Calculations on WBaRa2O6 (Fm-3m, #225) (compare: elements) with DFT (LDA) yield a V_LDA of 16.88 Å³ per atom and a LDA formation energy of -2.902 eV atom⁻¹. With DFT (LDA), we obtain for InNaFr2Cl6 (Fm-3m, #225) (compare: mixture) a V_LDA of 27.53 Å³ per atom and a LDA formation energy of -1.840 eV atom⁻¹. With DFT (LDA), we obtain for orthorhombic CoTe2 (Pnnm, #58) (compare: elements) a V_LDA of 20.46 Å³ per atom, a LDA formation energy of -0.258 eV atom⁻¹ and a largest atomic magnetic moment in the local density approximation of 0.00 μB. In experiments on it, the volume is 21.60 Å³/atom (diffraction) and the formation enthalpy is -19.5 kcal/mol (measured at 603-723 K, corrected to 298 K with estimated heat capacity change, emf cell). Calculations on Be8Ni4Sc (I4/mmm, #139) (compare: mixture) with DFT (LDA) yield a V_LDA of 9.12 Å³ per atom and a LDA formation energy of -0.364 eV atom⁻¹. Calculations on γ-CuI (F-43m) (compare: mixture) with DFT (LDA) yield a V_LDA of 25.19 Å³ per atom and a LDA formation energy of -0.110 eV atom⁻¹. In the lab, CuI (F-43m) shows a volume of 27.74 Å³/atom (diffraction) and a formation enthalpy of -67.8 kJ/mol (298.15 K). With DFT (LDA), we obtain for Au2RbCs (R-3m, #166) (compare: mixture) a V_LDA of 38.57 Å³ per atom and a LDA formation energy of -0.046 eV atom⁻¹. With DFT (LDA), we obtain for PbPd9 (Cmmm, #65) (compare: mixture) a V_LDA of 14.85 Å³ per atom, a LDA formation energy of -0.105 eV atom⁻¹ and a largest atomic magnetic moment in the local density approximation of 0.00 μB. Calculations on Fe7CoAlSn (R3m) (compare: mixture) with DFT (LDA) yield a V_LDA of 11.39 Å³ per atom, a LDA formation energy of 0.032 eV atom⁻¹ and a largest atomic magnetic moment in the local density approximation of 2.46 μB. Calculations on OsTm4NdTe4 (Cm, #8) (compare: mixture) with DFT (LDA) (remark: 4f levels left out) yield a V_LDA of 26.66 Å³ per atom and a LDA formation energy of -1.070 eV atom⁻¹. Calculations on Pd3CoGe2 (P-62m, #189) (compare: mixture) with DFT (LDA) yield a V_LDA of 13.57 Å³ per atom, a LDA formation energy of -0.435 eV atom⁻¹ and a largest atomic magnetic moment in the local density approximation of 0.00 μB. With DFT (LDA), we obtain for rock-salt HfC (Fm-3m, #225) (compare: elements) a V_LDA of 11.95 Å³ per atom and a LDA formation energy of -1.018 eV atom⁻¹. Experimentally, it has a formation enthalpy of -219 kJ/mol (NaCl type). With DFT (LDA), we obtain for CdSrFr4Po4 (I222, #23) (compare: mixture) a V_LDA of 48.69 Å³ per atom and a LDA formation energy of -0.871 eV atom⁻¹. Calculations on Li4CoFeS4 (P1) (compare: mixture) with DFT (LDA) yield a V_LDA of 14.03 Å³ per atom, a LDA formation energy of -0.903 eV atom⁻¹ and a largest atomic magnetic moment in the local density approximation of 1.36 μB. Calculations on Dy2ScGe2 (P4/mbm) (compare: mixture) with DFT (LDA) (remark: 4f levels left out) yield a V_LDA of 21.28 Å³ per atom and a LDA formation energy of -0.899 eV atom⁻¹. With DFT (LDA), we obtain for Nb5Si3 (I4/mcm, #140) (compare: mixture) a V_LDA of 15.55 Å³ per atom and a LDA formation energy of -0.717 eV atom⁻¹. Measurements on it find a volume of 15.91 Å³/atom (diffraction) and a formation enthalpy of -485.3 kJ/mol (298 K). Calculations on Ge2SiO6 (P42/mnm, #136) (compare: mixture) with DFT (LDA) yield a V_LDA of 8.64 Å³ per atom and a LDA formation energy of -2.375 eV atom⁻¹.